DFT results

When Ba4SbAsO (space group Cmcm, #63) is calculated with r2SCAN+rVV10, the me* (DOS) is 0.31 m₀, the Nc at 300 K is 4.4e+18 cm⁻³, the energy offset of the second conduction band from the first is 0.45 eV, the hole effective mass is 0.42 m₀, the valence band DOS mass is 0.92 m₀ and the effective DOS Nv (T = 300 K) is 2.2e+19 cm⁻³.
We ran r2SCAN+rVV10 on AuSiTe (space group C2/m, #12) and found that its stiffness coefficient c11 is 120 GPa, its stiffness coefficient c12 is 34.0 GPa, its stiffness coefficient c13 is 36.2 GPa, its stiffness coefficient c22 is 82.1 GPa, its stiffness coefficient c23 is 6.8 GPa and its stiffness coefficient c33 is 40.1 GPa.
We ran r²SCAN on Rb3CdZn2F9 (space group P-3m1) and found that its number of 4p electrons per rubidium atom in filled states is 6.0, its rubidium 4p band centre (filled states only, valence band top at zero) is -7.85 eV, its number of 4d electrons per cadmium atom in filled states is 9.9, its cadmium 4d band centre (filled states only, valence band top at zero) is -5.62 eV, its number of 3d electrons per zinc atom in filled states is 10 and its zinc 3d band centre (filled states only, valence band top at zero) is -3.17 eV.
We ran r²SCAN on Li3PmBi2 (space group P-3m1) and found that its 450 nm reflectance is 44 %, its 550 nm reflectance is 39 %, its 633 nm reflectance is 44 % and its 650 nm reflectance is 45 %.
When BaIn2O4 (space group Fd-3m, #227) is calculated with r²SCAN, the atomic volume is 16.1 Å³ per atom. As measured, BaIn2O4 (P21/c) has a volume of 14.68 Å³/atom (diffraction).
We ran r²SCAN on EuAu2GaAl (space group P4/nmm, #129) and found that its Eu 5d partial density of states at the Fermi level per eV per Eu atom is 0.66, its Eu 4f partial density of states at the Fermi level per eV per Eu atom is 0.90, its Au 5d partial density of states at the Fermi level per eV per Au atom is 0.11, its Ga 4s partial density of states at the Fermi level per eV per Ga atom is 0.059, its Ga 4p partial density of states at the Fermi level per eV per Ga atom is 0.59 and its Al 3p partial density of states at the Fermi level per eV per Al atom is 0.48.
We ran r²SCAN on FePdPt4 (space group P4/mmm, #123) and found that its magnetization M is 0.77 μB per atom.
We ran r2SCAN+U on Ba2Ce2O5 (space group C2/m) and found that its principal EFG component Vzz at the Ba site is 5.49 ×10²¹ V/m², its (Vxx − Vyy)/Vzz at the Ba site is 0.46, its Ba quadrupolar coupling magnitude is 31.4 MHz and its highest-frequency Ba NQR line is 16.2 MHz.
When FeAlW2O8 (space group P-1) is calculated with r2SCAN+U, the effective mass of electrons is 28.00 m₀.
When CaLa2Pd4Ga2 (space group C2/m, #12) is calculated with r²SCAN, the width of the energy range where the principal components of Re ε differ in sign is 0.00 eV and the absorptive part ε2 of the interband dielectric function averaged from 800 to 2500 nm is 39.
We ran r2SCAN+rVV10 on C11H14N2O (space group C2/c) and found that its me* (2° from [001]) is 1.7 m₀, its electron effective mass along b is 4.1 m₀ and its electron effective mass at 2° from the normal to the bc plane is 10 m₀.
We ran r²SCAN on Sc4Rh2PdSn (space group R-3m) and found that its ρλ product along the least favorable axis is 20.3 ×10⁻¹⁶ Ω m².
We ran r2SCAN+rVV10 on C8H20N4P2S2 (space group P21/c, #14) and found that its mean C Bader volume is 10.9 Å³, its mean H Bader volume is 6.3 Å³, its mean P Bader volume is 6.2 Å³, its mean N Bader volume is 14.3 Å³ and its mean S Bader volume is 37.6 Å³.
We ran r2SCAN+rVV10 on Ba2AlTe4 (space group P21/m, #11) and found that its Ba 5d partial density of states at the Fermi level per eV per Ba atom is 0.013, its Al 3p partial density of states at the Fermi level per eV per Al atom is 0.014, its Te 5s partial density of states at the Fermi level per eV per Te atom is 0.005 and its Te 5p partial density of states at the Fermi level per eV per Te atom is 0.10.
We ran r²SCAN on Zr2RuRh (space group P4/mmm, #123) and found that its principal EFG component Vzz at the Zr site is 0.88 ×10²¹ V/m², its (Vxx − Vyy)/Vzz at the Zr site is 0.00, its Zr quadrupolar coupling magnitude is 3.73 MHz, its highest-frequency Zr NQR line is 1.12 MHz, its principal EFG component Vzz at the Ru site is 0.91 ×10²¹ V/m² and its (Vxx − Vyy)/Vzz at the Ru site is 0.00.
When La4FeSb2Se10 (space group Pbcm) is calculated with r2SCAN+rVV10, the average partial charge on lanthanum by Bader partitioning is 1.84 e, the average partial charge on iron by Bader partitioning is 0.91 e, the average partial charge on antimony by Bader partitioning is 0.94 e and the average partial charge on selenium by Bader partitioning is -1.02 e.